First-principles data

formula & symmetry & system & functional & remark & mean atomic volume [Å^3/atom] & observed \\
\hline
Nb$_3$B$_4$ & No. 71 & - & DFT-PBEsol & - & 10.3 & volume 10.97 Å³/atom (diffraction) \\
NaAgF$_2$ & No. 11 & - & PET-MAD-S 1.6 (machine-learned potential) & - & 13.3 & - \\
Ba$_2$SH$_2$ & No. 164 & - & SCAN+rVV10 & - & 25.5 & - \\
CaLaAsSe & No. 160 & - & DFT-r2SCAN & - & 28.4 & - \\
ordered RbCl$_{0.5}$Br$_{0.5}$ & No. 123 & - & TPSS & - & 41.2 & - \\
NaAlAsH & No. 186 & -1% axial strain in the [11$\bar{2}$0] direction & DFT-r2SCAN & - & 18.5 & - \\
TaMoVCrC$_2$ & No. 99 & +2% axial strain in the [110] direction & PET-OMat-S (machine-learned potential) & - & 11.7 & - \\
Zr2VB4 & Immm & +2.4% biaxial strain in the (001) plane & r2SCAN+rVV10 & - & 11.3 & - \\
MgSn5 & P-62m & +1.5% uniaxial strain along [0001] & DFT-r2SCAN & - & 26.1 & - \\
HfZr2NbN4 & Pmmm & - & SevenNet-l3i5 (machine-learned potential) & - & 11.8 & - \\
ScInAl2N4 & R-3m & -3.6% biaxial strain in the (0001) plane & PET-OMAD-S (machine-learned potential) & - & 9.5 & - \\
epsilon-bismuth trioxide & - & -1.5% (100) biaxial strain & MACE-MPA-0 (machine-learned potential) & doubtful: it relaxed to a cell whose proportions differ from the given one's by over 8% & 21.2 & unstrained Bi2O3 (Pccn): volume 17.62 Å³/atom (293 K, diffraction) \\
ordered Cd$_{0.5}$Hg$_{0.25}$Zn$_{0.25}$Se & No. 8 & +0.8% (001) biaxial strain & DFT-PBEsol & - & 26.9 & - \\
tungstic oxide & No. 57 & +0.75% axial strain in the [100] direction & DFT-PBEsol & - & 14.0 & unstrained WO3 (P21/c): volume 13.22 Å³/atom (diffraction) \\
ordered Hg$_{0.5}$Cd$_{0.5}$SnSb$_2$ & No. 82 & - & DFT-HSE06 & - & 34.8 & - \\
ordered Mg$_{0.5}$Cd$_{0.5}$SnSb$_2$ & No. 82 & - & PBEsol+D3(BJ) & - & 33.1 & - \\